DFT results

When Co (Fm-3m) is measured, the volume is 11.13 Å³/atom (291 K, diffraction). DFT-PBE predicts that cobalt (Co) (space group Fd-3m) has an average volume per atom of 11.5 Å^3/atom.
PET-MAD-S 1.6 (machine-learned potential) predicts that BaHfNCl (space group R3m) has a bulk modulus K of 63 GPa.
SevenNet-0 (machine-learned potential) predicts that Ba2Si3Ge (space group C222) has an E_form of -0.44 eV atom⁻¹.
PET-OMat-S (machine-learned potential) predicts that Al8C4S3O (space group R3m) ((0001) in-plane biaxial strain of +1.5%) has an energy relative to the unstrained structure of 5.995 meV per atom and a mean biaxial stress (tension positive) of 4.127 GPa.
MACE-MPA-0 (machine-learned potential) gives RhAl5 (space group R-3c) an average volume per atom of 14.9 Å^3/atom.
optB86b-vdW gives Fe3SnGe (space group R3m) (-2.25% biaxial strain in the (0001) plane) a net magnetic moment μ of 1.13 Bohr magnetons per atom.
DFT (r2SCAN) gives SrMnV2O7 (space group P21) a largest single-site spin moment (m_max) of 3.660 μ_B.
DFT (LDA) predicts that niobium disulfide (NbS2) (space group P-3m1) (under biaxial strain of +3% in the (0001) plane, other dimensions fixed) has a DOS within ~0.2 eV of EF of 0.664 states/eV per atom and an average vF of 4.170 10⁵ m/s.
PW91+SOC gives Cu2Te (space group Fm-3m) (at 9 GPa) a DOS within ~0.2 eV of EF of 0.045 states/eV per atom.
DFT-PBE predicts that TaCuS2 (space group P63mc) ((0001) in-plane biaxial strain of +3%) has an average volume per atom of 17.1 Å^3/atom.
PBE+D3(BJ) gives NbSn2S3Se3 (space group P3m1) an E_form of -0.57 eV atom⁻¹.
DFT-PBEsol gives a free-standing 2D crystal of copper(I) bromide (CuBr) (constrained to the CuI lattice) an EA of 3.77 eV.
PBE+D3 predicts that AuSbSSe (space group R3m) has a reciprocal of the direction-averaged inverse hole effective mass of 0.527 m_e, a VRH shear modulus G of 5.68 GPa, a Hill-averaged Young's modulus of 16.37 GPa, a stiffness matrix element C11 of 46.73 GPa and a stiffness matrix element C12 of 26.41 GPa.
DFT-PBE gives Pd2Ni2GeSi (space group P-6) a DOS within ~0.4 eV of EF of 0.287 states/eV per atom.
In experiments on CoFe (Pm-3m), the saturation moment per atom is 2.35 μB (CuZn type, 0 K, ordered state). rSCAN gives B2 CoFe a net magnetic moment μ of 2.39 Bohr magnetons per atom.
BLYP+SOC predicts that a sheet of BaSn3O4 (on the lattice of PbSn3O4) (remark: doubtful) has an ionization energy of 5.23 eV.
DFT-PBE gives Pb2LaNbO6 (space group C2/m) ((010) in-plane biaxial strain of +1%) an a of 10.24 angstrom, a unit-cell edge length b of 5.930 angstrom, a c-axis lattice parameter of 6.341 angstrom, a theoretical density of 7.674 g/cm3, an average nearest-neighbor distance of 2.147 angstrom and a distance from lead to the closest atom in its first coordination shell of 2.465 angstrom.
DFT (LDA) predicts that Ba2NbTiO6 (space group P4/mmm) (+2.25% shear, axes [100] and [001]) has a calculated E_gap of 0.00 eV.
DFT (LDA) predicts that WReS2Se2 (space group R3m) has a DOS within ~0.2 eV of EF of 0.539 states/eV per atom.
DFT-PBE gives TeMoO6 (space group P4/mmm) an average volume per atom of 13.7 Å^3/atom.
DFT-PBE predicts that BaNi9As5 (space group P63/mmc) has an a of 6.750 angstrom and a c-axis lattice parameter of 11.30 angstrom.
SevenNet-0+D3(BJ) (machine-learned potential) predicts that half-Heusler TiNiGe (space group F-43m) has an average volume per atom of 14.8 Å^3/atom.
DFT (LDA) gives MnFePtNi (space group Pmmm) a DOS within ~0.4 eV of EF of 0.973 states/eV per atom and a largest single-site spin moment (m_max) of 3.040 μ_B.
DFT-PBE predicts that Mg3Hg3Se5S (space group Cm) has an average volume per atom of 28.1 Å^3/atom.
PET-OMAD-S (machine-learned potential) predicts that delafossite CuRhO2 ((0001) in-plane biaxial strain of +2.4%) (remark: without LO-TO splitting) has a highest optical phonon frequency at Γ of 695 cm⁻¹.
GLLB-SC gives Mo4S6SeTe (space group Pm) (at 4 GPa) a reciprocal of the direction-averaged inverse hole effective mass of 0.621 m_e.
When unstrained MnCo2Ga (L21 full Heusler (Cu2MnAl type), Fm-3m) is measured, the saturation moment per atom is 1.012 μB (magnetometry). DFT (r2SCAN) predicts that MnCo2Ga (space group Fm-3m) (on the lattice of MnCo2Sb) has a net magnetic moment μ of 1.45 Bohr magnetons per atom.
DFT-PBEsol gives Hg6S5Se (space group P3m1) a VRH shear modulus G of 15.27 GPa, a Hill-averaged Young's modulus of 42.12 GPa, a stiffness matrix element C11 of 79.70 GPa, a stiffness matrix element C12 of 51.08 GPa, a stiffness matrix element C13 of 42.21 GPa and a stiffness matrix element C33 of 91.13 GPa.
DFT-PBE gives Ge3Si3N8 (space group Pm) ((100) in-plane biaxial strain of +1%) (remark: doubtful) an energy relative to the unstrained structure of 2.223 meV per atom.
PET-OMat-S (machine-learned potential) predicts that In2AlN2As (space group P3m1) has an average volume per atom of 17.9 Å^3/atom.
DFT-PBE gives Sr2TiSnO6 (space group Fm-3m) (at 3 GPa) an a of 8.004 angstrom, a theoretical density of 5.670 g/cm3, an average nearest-neighbor distance of 2.138 angstrom, a distance from oxygen to the closest atom in its first coordination shell of 1.953 angstrom, a largest O–ligand distance in the first coordination shell of 2.049 angstrom and a relative volume change of -1.835 %.
DFT (r2SCAN) gives Sc2GaAlO6 (space group P-6m2) (+1.6% uniaxial strain along [0001], other dimensions held) a calculated lowest direct band-gap energy E_dir of 3.829 eV.